DFT results

Within DFT-PBE, GeC (Pm) is found to have a shortest bond length from Ge to its first coordination sphere of 2.031 angstrom and a longest Ge bond length in the first coordination shell of 2.231 angstrom.
MoWSe$_2$Te$_2$ (P3m1) ((0001) in-plane biaxial strain of -1.5%) was studied in PBE+D3(BJ), where its reciprocal of the direction-averaged inverse hole effective mass equals 1.196 m₀, its strain-induced change in total energy equals 6.264 meV atom⁻¹ and its average in-plane normal stress (+ tensile, − compressive) equals -3.027 GPa.
Within GW (G0W0 from PBE), B$_2$AlP$_2$As (P3m1) (uniaxially strained by +1.2% along [0001]) is found to have a computed smallest valence-to-conduction band gap at the same k-point of 2.392 eV.
YSc$_3$N (Pm-3m) was studied in PET-OMat-S (machine-learned potential), where its bulk modulus K equals 70 GPa.
Within DFT-PBE, HfTi2VSe8 (Pmmm) is found to have a total magnetic moment per atom of 0.09 μB/atom.
Within PET-MAD-S 1.6 (machine-learned potential), Cs2PbClF6 (Fm-3m) is found to have a formation energy per atom of -2.20 eV/atom.
Within DFT (LDA), Pb$_6$CdSe$_2$Te$_5$ (R3m) is found to have an average volume per atom of 38.6 A^3/atom.
Within MACE-MPA-0 (machine-learned potential), Ge$_3$Si$_3$N$_8$ (P-6) is found to have an average volume per atom of 11.6 A^3/atom.
Within PW91, Ga4Al2P3Sb3 (P-4m2) (+2.4% uniaxial strain along [110], other dimensions held) is found to have a computed electronic band gap of 0.15 eV.
Within GFN1-xTB (tight binding), Pb4SnSe5 (I4/mmm) is found to have a G$_{Hill}$ of 46.39 GPa, a VRH Young's modulus of 120.2 GPa, an elastic stiffness constant C$_{11}$ of 162.9 GPa, an elastic stiffness constant C$_{12}$ of 130.4 GPa, an elastic stiffness constant C$_{13}$ of 1.48 GPa and an elastic stiffness constant C$_{33}$ of 287.8 GPa.
Within DFT-PBE, TiHf$_2$SiO$_8$ (Cmm2) ((100) in-plane biaxial strain of -2%) is found to have an average in-plane normal stress (+ tensile, − compressive) of -12.75 GPa.
Within DFT-PBEsol, YInN2 (R-3m) (at 4.5 GPa) (remark: without LO-TO splitting) is found to have a maximum zone-center phonon frequency (no LO-TO splitting) of 562 cm^-1.
BaSr2Co3O6 (C2) was studied in revPBE, where its total magnetic moment per atom equals 0.75 μB/atom.
NbZrLaKO$_6$ (F-43m) (pressurized to 2.5 GPa) was studied in DFT-PBEsol, where its lattice constant a equals 8.074 angstrom, its density equals 5.782 g/cc and its average nearest-neighbor distance ⟨d$_{NN}$⟩ equals 2.163 angstrom.
Within DFT-PBEsol, Ti2CaBaO6 (P4/mmm, tetragonal) ([001] axis strained uniaxially by +1%) (remark: doubtful) is found to have a reciprocal of the direction-averaged inverse hole effective mass of 1.167 m₀.
Within DFT (r2SCAN), PbV$_2$Ge (Pmmm) is found to have an electronic density of states near the Fermi level (within about 0.2 eV) of 0.836 states/eV per atom and an average Fermi velocity of 3.614 10⁵ m/s.
Within DFT-PBE, marcasite FeTe2 (Pnnm) is found to have a min. optical phonon freq. at Γ (imag. as negative) of 110.8 cm^-1.
Within DFT (LDA), TaAgO$_3$ (R-3c) is found to have an average volume per atom of 11.6 A^3/atom. Experimentally, TaAgO3 (R3c) has a volume of 12.10 Å³/atom (diffraction).
Within HSE06@PBE, ZnMgO$_2$ (Cm) is found to have a computed electronic band gap of 3.73 eV. Experiment gives Mg0.5Zn0.5O (alloy) a band gap of 4.5 eV (film, metastable solid solution).
GeSi$_2$O$_6$ (C2) (uniaxially strained by +0.5% along [010]) was studied in rigid-ion Morse (force field), where its average volume per atom equals 13.8 A^3/atom.
Within hybrid DFT (HSE06), Al$_2$MgSiO$_6$ (P-6m2) is found to have a computed smallest valence-to-conduction band gap at the same k-point of 2.974 eV.
inverse Heusler AlCoMn$_2$ ((001) in-plane biaxial strain of +2.4%) was studied in DFT-PBE (remark: doubtful), where its total magnetic moment per atom equals 0.50 μB/atom. In experiments on unstrained AlCoMn2 (inverse Heusler, F-43m), the saturation moment per atom is 0.5 μB.
Rb2TaNbO6 (Pmm2, no. 25) was studied in DFT-PBEsol, where its formation energy per atom equals -2.62 eV/atom.
Within mBJ, Hf$_2$CaSrO$_6$ (I-42m) is found to have a CBM effective mass of 0.95 m₀.
AuLi$_3$Br$_4$ (I4/mmm) was studied in PET-MAD-S 1.6 (machine-learned potential), where its min. optical phonon freq. at Γ (imag. as negative) equals -43.57 cm^-1.
Within DFT-PBEsol, a sheet of AlI3 (+1% biaxial strain in its plane) is found to have a conduction band minimum below the vacuum level of 3.80 eV.
Within HSE06@PBE, paraelectric TaLiO$_3$ (uniaxially strained by +1% along [0001]) (remark: doubtful: the step to a band edge, which was taken from another method's bands, may not hold here) is found to have a computed electronic band gap of 5.17 eV. Measurements on unstrained TaLiO3 (R3c) find a band gap of 4.7 eV.
Within PBE+U, V$_2$CuO$_5$ (Cmcm) is found to have a formation energy per atom of -2.01 eV/atom.
Within PET-MAD-S 1.6 (machine-learned potential), ZrTiPt2Si4 (Pm) is found to have a min. optical phonon freq. at Γ (imag. as negative) of 98.39 cm^-1.
Within DFT (LDA), Sn$_2$CaSrO$_6$ (P4/mmm) (remark: doubtful) is found to have a reciprocal of the direction-averaged inverse hole effective mass of 1.025 m₀.
Within MACE-MPA-0+D3(BJ) (machine-learned potential), Cd$_3$S$_2$Se (P3m1) (remark: without LO-TO splitting) is found to have a maximum zone-center phonon frequency (no LO-TO splitting) of 283 cm^-1.
Within DFT-PBEsol, GaInO$_3$ (R32) (+1% biaxial strain in (0001), no Poisson relaxation) is found to have a strain-induced change in total energy of 3.023 meV atom⁻¹ and an average in-plane normal stress (+ tensile, − compressive) of 4.677 GPa.